{"formula": "monoclinic LiOH·H2O", "sg": "No. 12", "xc": "r2SCAN+rVV10", "bandgap pressure coefficient α_P [meV/GPa]": 120, "calculated band-gap deformation potential dE_g/d ln V [eV]": -4.38, "calculated volume deformation potential of the minimum direct band gap [eV]": -4.65, "bulk modulus B [GPa]": 36.4}
{"formula": "wadsleyite (Mg2SiO4)", "sg": "Imma", "measured": "bulk modulus = 174 GPa (Brillouin scattering)", "xc": "DFT (r2SCAN)", "bandgap pressure coefficient α_P [meV/GPa]": 39.7, "calculated band-gap deformation potential dE_g/d ln V [eV]": -6.79, "calculated volume deformation potential of the minimum direct band gap [eV]": -6.64, "bulk modulus B [GPa]": 171}
{"formula": "orthorhombic B5 I1 Mg8 N10", "sg": "No. 74", "xc": "DFT (r2SCAN)", "bandgap pressure coefficient α_P [meV/GPa]": 34.6, "calculated band-gap deformation potential dE_g/d ln V [eV]": -2.70, "calculated volume deformation potential of the minimum direct band gap [eV]": -2.70, "bulk modulus B [GPa]": 77.9}
{"formula": "Mg2MoO4", "sg": "P4122", "xc": "r2SCAN+U", "bandgap pressure coefficient α_P [meV/GPa]": -7.6, "calculated band-gap deformation potential dE_g/d ln V [eV]": 1.15, "calculated volume deformation potential of the minimum direct band gap [eV]": 1.14, "log-log slope of magnetic moment versus volume": 0.31, "bulk modulus B [GPa]": 151}
{"formula": "tetragonal Hf1 Nb1 O4", "sg": "No. 109", "xc": "DFT (r2SCAN)", "bandgap pressure coefficient α_P [meV/GPa]": -10.6, "calculated band-gap deformation potential dE_g/d ln V [eV]": 2.45, "calculated volume deformation potential of the minimum direct band gap [eV]": 2.37, "log-log slope of magnetic moment versus volume": 0.36, "bulk modulus B [GPa]": 231}
{"formula": "monoclinic lithium nickel dioxide", "sg": "No. 12", "xc": "r2SCAN+U", "bandgap pressure coefficient α_P [meV/GPa]": -2.2, "calculated band-gap deformation potential dE_g/d ln V [eV]": 0.29, "calculated volume deformation potential of the minimum direct band gap [eV]": -0.62, "log-log slope of magnetic moment versus volume": 0.62, "bulk modulus B [GPa]": 132}
{"formula": "monoclinic Cl4 Sc1 Tl1", "sg": "No. 13", "xc": "r2SCAN+rVV10", "bandgap pressure coefficient α_P [meV/GPa]": -109, "calculated band-gap deformation potential dE_g/d ln V [eV]": 1.86, "calculated volume deformation potential of the minimum direct band gap [eV]": 0.74, "bulk modulus B [GPa]": 17.0}
{"formula": "monoclinic Ba2 Na1 Ni3 O6", "sg": "No. 12", "xc": "r2SCAN+U", "bandgap pressure coefficient α_P [meV/GPa]": -10.4, "calculated band-gap deformation potential dE_g/d ln V [eV]": 0.90, "calculated volume deformation potential of the minimum direct band gap [eV]": 0.89, "log-log slope of magnetic moment versus volume": 0.40, "bulk modulus B [GPa]": 86.6}
{"formula": "orthorhombic Ag1 Cr1 Se4 Ti1", "sg": "No. 46", "xc": "DFT (r2SCAN)", "bandgap pressure coefficient α_P [meV/GPa]": -44.9, "calculated band-gap deformation potential dE_g/d ln V [eV]": 3.16, "calculated volume deformation potential of the minimum direct band gap [eV]": 3.19, "log-log slope of magnetic moment versus volume": 0.52, "bulk modulus B [GPa]": 70.5}
{"formula": "rhombohedral Ca1 S1 Se1 Sr1", "sg": "No. 160", "xc": "r2SCAN+rVV10", "bandgap pressure coefficient α_P [meV/GPa]": -43.2, "calculated band-gap deformation potential dE_g/d ln V [eV]": 2.33, "calculated volume deformation potential of the minimum direct band gap [eV]": 1.65, "bulk modulus B [GPa]": 54.0}
{"formula": "monoclinic B2 Ca1 O6 Sr2", "sg": "No. 12", "xc": "DFT (r2SCAN)", "bandgap pressure coefficient α_P [meV/GPa]": 36.6, "calculated band-gap deformation potential dE_g/d ln V [eV]": -3.52, "calculated volume deformation potential of the minimum direct band gap [eV]": -3.63, "bulk modulus B [GPa]": 96.3}
{"formula": "Mg2Pt3O8", "sg": "C2/m", "xc": "DFT (r2SCAN)", "bandgap pressure coefficient α_P [meV/GPa]": 12.5, "calculated band-gap deformation potential dE_g/d ln V [eV]": -1.59, "calculated volume deformation potential of the minimum direct band gap [eV]": -1.14, "bulk modulus B [GPa]": 127}
{"formula": "Ge2(BF4)F3", "sg": "Pnma", "xc": "r2SCAN+rVV10", "bandgap pressure coefficient α_P [meV/GPa]": -35.5, "calculated band-gap deformation potential dE_g/d ln V [eV]": 0.81, "calculated volume deformation potential of the minimum direct band gap [eV]": 0.87, "bulk modulus B [GPa]": 22.9}
{"formula": "NaCrAs2O7", "sg": "C2", "xc": "r2SCAN+U", "bandgap pressure coefficient α_P [meV/GPa]": 26.4, "calculated band-gap deformation potential dE_g/d ln V [eV]": -3.06, "calculated volume deformation potential of the minimum direct band gap [eV]": -3.10, "log-log slope of magnetic moment versus volume": 0.10, "bulk modulus B [GPa]": 116}
{"formula": "monoclinic F1 H5 Na6", "sg": "No. 12", "xc": "DFT (r2SCAN)", "bandgap pressure coefficient α_P [meV/GPa]": 103, "calculated band-gap deformation potential dE_g/d ln V [eV]": -2.88, "calculated volume deformation potential of the minimum direct band gap [eV]": -2.28, "bulk modulus B [GPa]": 28.0}
{"formula": "tetragonal Ba2 Ir1 O4", "sg": "No. 123", "xc": "DFT (r2SCAN)", "bandgap pressure coefficient α_P [meV/GPa]": -21.7, "calculated band-gap deformation potential dE_g/d ln V [eV]": 1.36, "calculated volume deformation potential of the minimum direct band gap [eV]": 1.22, "log-log slope of magnetic moment versus volume": 0.09, "bulk modulus B [GPa]": 62.8}
{"formula": "CH5MnO4P", "sg": "Pnma", "xc": "r2SCAN+rVV10", "bandgap pressure coefficient α_P [meV/GPa]": 38.0, "calculated band-gap deformation potential dE_g/d ln V [eV]": -0.74, "calculated volume deformation potential of the minimum direct band gap [eV]": -1.24, "log-log slope of magnetic moment versus volume": 0.01, "bulk modulus B [GPa]": 19.5}
{"formula": "rhombohedral Ca4 O6 Pd1", "sg": "No. 167", "xc": "DFT (r2SCAN)", "bandgap pressure coefficient α_P [meV/GPa]": 6.2, "calculated band-gap deformation potential dE_g/d ln V [eV]": -0.74, "calculated volume deformation potential of the minimum direct band gap [eV]": -0.74, "bulk modulus B [GPa]": 119}
{"formula": "davidlloydite (Zn3(AsO4)2·4H2O)", "xc": "DFT (r2SCAN)", "bandgap pressure coefficient α_P [meV/GPa]": 20.9, "calculated band-gap deformation potential dE_g/d ln V [eV]": -1.01, "calculated volume deformation potential of the minimum direct band gap [eV]": -0.67, "bulk modulus B [GPa]": 48.5}
{"formula": "KCuO", "sg": "I4/mmm", "xc": "DFT (r2SCAN)", "bandgap pressure coefficient α_P [meV/GPa]": 39.2, "calculated band-gap deformation potential dE_g/d ln V [eV]": -1.39, "calculated volume deformation potential of the minimum direct band gap [eV]": -1.60, "bulk modulus B [GPa]": 35.3}
{"formula": "triclinic C2H14Mn2N2O10P2", "sg": "No. 1", "xc": "r2SCAN+U+rVV10", "bandgap pressure coefficient α_P [meV/GPa]": 24.5, "calculated band-gap deformation potential dE_g/d ln V [eV]": -1.24, "calculated volume deformation potential of the minimum direct band gap [eV]": -0.67, "log-log slope of magnetic moment versus volume": 0.04, "bulk modulus B [GPa]": 50.4}
{"formula": "C12H8AgN2O4", "sg": "P21/c", "xc": "r2SCAN+rVV10", "bandgap pressure coefficient α_P [meV/GPa]": -5.1, "calculated band-gap deformation potential dE_g/d ln V [eV]": 0.08, "calculated volume deformation potential of the minimum direct band gap [eV]": 0.08, "bulk modulus B [GPa]": 15.8}
{"formula": "triclinic Ag1 F6 Pd1", "sg": "No. 2", "xc": "DFT (r2SCAN)", "bandgap pressure coefficient α_P [meV/GPa]": -13.7, "calculated band-gap deformation potential dE_g/d ln V [eV]": 0.48, "calculated volume deformation potential of the minimum direct band gap [eV]": -0.31, "log-log slope of magnetic moment versus volume": 0.05, "bulk modulus B [GPa]": 35.2}
{"formula": "Yb2MgS4 thiospinel", "xc": "DFT (r2SCAN)", "bandgap pressure coefficient α_P [meV/GPa]": 3.6, "calculated band-gap deformation potential dE_g/d ln V [eV]": -0.23, "calculated volume deformation potential of the minimum direct band gap [eV]": -0.27, "log-log slope of magnetic moment versus volume": -0.21, "bulk modulus B [GPa]": 65.4}
{"formula": "hexagonal Ge2 K3 Nb3 O13", "sg": "No. 189", "xc": "DFT (r2SCAN)", "bandgap pressure coefficient α_P [meV/GPa]": 57.0, "calculated band-gap deformation potential dE_g/d ln V [eV]": -5.29, "calculated volume deformation potential of the minimum direct band gap [eV]": -5.29, "bulk modulus B [GPa]": 92.9}
{"formula": "LaSb5O12", "sg": "R-3m", "xc": "DFT (r2SCAN)", "bandgap pressure coefficient α_P [meV/GPa]": 38.6, "calculated band-gap deformation potential dE_g/d ln V [eV]": -3.50, "calculated volume deformation potential of the minimum direct band gap [eV]": -4.37, "bulk modulus B [GPa]": 90.6}
{"formula": "monoclinic Ag5 Ba2 La1 S6", "sg": "No. 12", "xc": "DFT (r2SCAN)", "bandgap pressure coefficient α_P [meV/GPa]": -39.8, "calculated band-gap deformation potential dE_g/d ln V [eV]": 2.13, "bulk modulus B [GPa]": 53.4}
{"formula": "orthorhombic H6 Hf1 Rb2", "sg": "No. 40", "xc": "DFT (r2SCAN)", "bandgap pressure coefficient α_P [meV/GPa]": -27.5, "calculated band-gap deformation potential dE_g/d ln V [eV]": 0.93, "calculated volume deformation potential of the minimum direct band gap [eV]": 0.93, "bulk modulus B [GPa]": 33.8}
{"formula": "trigonal cobalt(II) antimonate", "sg": "No. 162", "xc": "r2SCAN+U", "bandgap pressure coefficient α_P [meV/GPa]": 0.3, "calculated band-gap deformation potential dE_g/d ln V [eV]": -0.05, "calculated volume deformation potential of the minimum direct band gap [eV]": 0.52, "log-log slope of magnetic moment versus volume": 0.01, "bulk modulus B [GPa]": 132}
{"formula": "stannite Ag2CdGeSe4", "sg": "I-42m", "xc": "r2SCAN+rVV10", "bandgap pressure coefficient α_P [meV/GPa]": 32.1, "calculated band-gap deformation potential dE_g/d ln V [eV]": -1.81, "calculated volume deformation potential of the minimum direct band gap [eV]": -1.81, "bulk modulus B [GPa]": 56.4}
{"formula": "Lu2MgS4", "sg": "Fd-3m", "xc": "DFT (r2SCAN)", "bandgap pressure coefficient α_P [meV/GPa]": -29.9, "calculated band-gap deformation potential dE_g/d ln V [eV]": 2.11, "calculated volume deformation potential of the minimum direct band gap [eV]": 2.11, "bulk modulus B [GPa]": 70.6}
{"formula": "orthorhombic Cd1 Cl2 S1 Sn1", "sg": "No. 63", "xc": "r2SCAN+rVV10", "bandgap pressure coefficient α_P [meV/GPa]": -41.2, "calculated band-gap deformation potential dE_g/d ln V [eV]": 1.16, "calculated volume deformation potential of the minimum direct band gap [eV]": 2.24, "bulk modulus B [GPa]": 28.2}